Calculated properties

Compound; Symmetry; Case; observed; Method; Remark; Result
orthorhombic CO2; Pbcn, no. 60; -; CO2 (Pa-3): volume 14.82 Å³/atom (150 K, diffraction); r2SCAN+D3(BJ); -; volume 14.3 Å³ per atom
tetragonal La2CdZnSb2O2; P-4m2, no. 115; -; -; MACE-MPA-0 (machine-learned potential); without LO-TO splitting; highest zone-center phonon frequency 391 cm⁻¹
tetragonal UPd2Si2; I4/mmm, no. 139; -; volume 17.67 Å³/atom (diffraction); PBEsol; -; volume 16.4 Å³ per atom
trigonal Cs3ClBr2; P-3m1, no. 164; -; -; HSE06; -; formation energy -2.01 eV per atom
Ga7AlTe3Se5; P3m1; -; -; MACE-MPA-0+D3(BJ) (machine-learned potential); -; bulk modulus 34 GPa
tetrataenite (NiFe); -; -; -; r2SCAN; -; lowest optical phonon at the zone centre (negative if imaginary) 211.2 cm⁻¹
Ca2MoO4; I4/mmm; on the lattice of Sr2MoO4; -; r2SCAN; -; "mean distance to the nearest neighbour 2.117 Å; mean distance from the Ca site to its 9 nearest neighbours 2.725 Å"
orthorhombic SrAg2GeS2Se2; P21212, no. 18; -; -; HSE06; -; "density 5.049 g/cm³; mean distance to the nearest neighbour 2.442 Å; lattice constant a 6.923 Å; lattice constant b 7.216 Å; lattice constant c 7.874 Å"